{"compound": "Mg-Sn compound MgSn3", "space_group": "Pm-3m, No. 221", "method": "r2SCAN meta-GGA", "imaginary part of the interband dielectric function at 0.5 eV": 366, "imaginary part of the interband dielectric function at 0.75 eV": 104, "imaginary part of the interband dielectric function at 1 eV": 72, "imaginary part of the interband dielectric function at 1.25 eV": 64, "imaginary part of the interband dielectric function at 1.5 eV": 35, "imaginary part of the interband dielectric function at 2 eV": 12}
{"compound": "CoMnCr2O6", "space_group": "R3", "method": "r²SCAN+U", "compression modulus [GPa]": 219}
{"compound": "CaMnP2O7 (calcium manganese pyrophosphate)", "space_group": "P21/c, No. 14", "method": "r²SCAN+U", "atomic volume [Å³/atom]": 12.4, "measured": "CaMnP2O7 (P-1): volume 11.81 Å³/atom (diffraction)"}
{"compound": "PbCd5Cl12", "space_group": "C2/m", "method": "r²SCAN+rVV10", "computed energy gap including spin-orbit interaction [eV]": 3.61}